Q: What does r²SCAN+rVV10 give for CaGa2Cl6 (R-3)?
A: The theoretical density is 2.53 g/cc, the energy above the convex hull of competing phases is -1 meV atom⁻¹ and the cohesive energy is 3.57 eV atom⁻¹.

Task: estimate the DFT (PBEsol) result for BaPtP (P213, no. 198).
Answer: formation energy -1.15 eV atom⁻¹

Q: What does DFT (r2SCAN) give for SrMgZn4P4 (P-3m1, no. 164)?
A: The net spin moment is 0.00 μB/atom.

Task: estimate the DFT (r2SCAN) result for YBiO2Br2 (P4mm, no. 99).
Answer: volume 21.4 A^3/atom

Task: estimate the DFT (r2SCAN) result for cesium hexabromotellurate (P-3m1, no. 164).
Answer: theoretical density 4.26 g/cc, energy above the convex hull of competing phases 27 meV atom⁻¹ and cohesive energy 2.51 eV atom⁻¹

Q: What does r²SCAN+rVV10 give for SeO2 (P212121)?
A: The theoretical density is 4.29 g/cc, the energy above the convex hull of competing phases is 20 meV atom⁻¹ and the cohesive energy is 3.53 eV atom⁻¹.
As measured, SeO2 (downeyite, P42/mbc) has a density of 4.161 g/cm³ (X-ray).

Task: estimate the r²SCAN, of the electrons alone, at long wavelengths result for SrCd2Sb2 (P-3m1).
Answer: refractive index anisotropy (Δn) 0.328 and RI 3.594

Task: estimate the DFT (r2SCAN) result for TiMoP (P-62m, no. 189).
Answer: volume 14.3 A^3/atom

Task: estimate the r²SCAN+rVV10 result for NdTmSbTe3 (Pmm2, no. 25).
Answer: formation energy -1.35 eV atom⁻¹

Q: What does r²SCAN+rVV10 give for CsCuS (Cmcm)?
A: The theoretical density is 3.76 g/cc, the energy above the convex hull of competing phases is 51 meV atom⁻¹ and the cohesive energy is 3.50 eV atom⁻¹.

Q: What does DFT (r2SCAN) give for gold monochloride (Cmme, no. 67) (temperature: 300, carriers: holes, doping: 19)?
A: The AMSET hole mobility along the second-best axis at 300 K is 33 cm² V⁻¹ s⁻¹, the POP share of the total hole scattering rate at 300 K (pure crystal) is 80 %, the intrinsic hole–polar-phonon scattering rate at 300 K is 42.6 per ps, the valence-band deformation potential is 2.2 eV and the clamped-ion permittivity ε∞ used for AMSET transport calculations is 5.1.

Q: What does r²SCAN+rVV10 give for rubidium aluminate (I-42d, no. 122)?
A: The formation energy is -2.83 eV atom⁻¹.

Q: What does DFT (r2SCAN) give for CaPdSn (F-43m, no. 216)?
A: The flat-surface absorptance averaged over the solar spectrum is 37 %, the plasmonic quality factor −ε1/ε2 at 633 nm is 0.71, the 633 nm reflectivity is 46 % and the light transmittance τv of a layer of thickness 10 nm under daylight illumination is 57 %.

Q: What does r²SCAN, for the best-conducting or the mean polarisation give for Y3Sc6Tl2PbC3 (P4/mmm, no. 123) (wavelength: 633, thickness: 10) (remark: above a zero of ε1 at 0.36 eV that is too damped to count)?
A: The lowest plasmon energy (best-conducting or mean polarization) is 13.68 eV.

Task: estimate the DD-r²SCANH with spin-orbit coupling result for TlLuSe2 (R-3m).
Answer: calculated energy gap 1.66 eV

Task: estimate the r²SCAN+rVV10, from the optical spectrum result for Sr2NbO4 (I4/mmm, no. 139).
Answer: conduction-electron plasma energy 3.00 eV

Q: What does DFT (LDA) give for Eu2Os3B5 (C2, no. 5)?
A: The attenuation length at a wavelength of 30.4 nm from time-dependent DFT is 20.9 nm, the attenuation length at a wavelength of 58.4 nm from time-dependent DFT is 9.0 nm, the TDDFT reflectance at 30.4 nm is 1.25 % and the TDDFT reflectance at 58.4 nm is 8.5 %.

Task: estimate the DFT (r2SCAN) result for Cs2GeBrCl3 (Aem2, no. 39).
Answer: dn_avg/dP 130.90 10⁻³ per GPa, largest stress-optical coefficient 176.03 per TPa, maximum acousto-optic figure of merit M2 for longitudinal waves 934.04 10⁻¹⁵ s³/kg and largest Brillouin scattering figure of merit n⁷p²/ρv 7394.6 10⁻⁹ m² s/kg

Task: estimate the DFT (r2SCAN) result for lithium metaborate (P21/c, no. 14) (remark: without LO-TO splitting).
Answer: highest phonon wavenumber at q = 0 (without LO–TO splitting) 1491 cm-1

Q: What does DFT (r2SCAN) give for SrMg2Si2 (I4/mmm, no. 139)?
A: The r2SCAN square-wire resistivity ρ (w = 8 nm, T = 300 K) is 75.6 μΩ cm.

Q: What does DFT (r2SCAN) give for SrHg2 (Imma)?
A: The theoretical density is 9.54 g/cc, the energy above the convex hull of competing phases is -45 meV atom⁻¹, the cohesive energy is 1.47 eV atom⁻¹ and the electronic density of states at the Fermi level N(EF) is 0.58 per eV per atom.

Task: estimate the hybrid DFT (HSE06) result for NbOBrF (C2, no. 5).
Answer: calculated direct band gap 1.62 eV

Q: What does time-dependent LDA give for K2P2S6 (Immm, no. 71)?
A: The main EELS peak energy (TDDFT) is 18.5 eV.

Q: What does DFT (PBE) give for BaPdIn (P213)?
A: The volume is 32.2 A^3/atom.

Task: estimate the the Wannier-Mott model (on r²SCAN's masses and permittivity) result for Li2BaCdP2 (P3m1, no. 156).
Answer: exciton binding energy in the hydrogenic Wannier model 0.017 eV and effective Bohr radius of the Mott-Wannier exciton 47.7 Å

Q: What does DFT (r2SCAN) give for LiHCl2 (Pmn21, no. 31)?
A: The calculated energy gap is 6.88 eV.

Q: What does hybrid DFT (HSE06) give for Li2BaSnS4 (I-42m, no. 121)?
A: The calculated direct band gap is 3.58 eV.
Experimentally, it has a band gap of 3.07 eV (tetragonal).

Task: estimate the DFT (r2SCAN) result for Be4IBrF6 (Cm, no. 8).
Answer: formation energy -2.83 eV atom⁻¹

Q: What does DFT (r2SCAN) give for MgPd3H (Pm-3m)?
A: The ω_max(Γ) without LO-TO splitting is 421 cm-1, the wavenumber of the softest optical phonon is 119 cm-1 and the local-mode frequency of hydrogen with the rest of the lattice clamped is 411 cm-1.

Task: estimate the vdW-DF-cx result for 3R-zirconium dichloride.
Answer: volume 21.3 A^3/atom
When it is measured, the volume is 21.33 Å³/atom (diffraction).

Task: estimate the DFT (r2SCAN) result for Li4AgF5 (C2/m).
Answer: bulk modulus K 58 GPa

Task: estimate the DFT (r2SCAN) result for CaAl2ThO6 (P21/m, no. 11).
Answer: theoretical density 6.67 g/cc and cohesive energy 6.78 eV atom⁻¹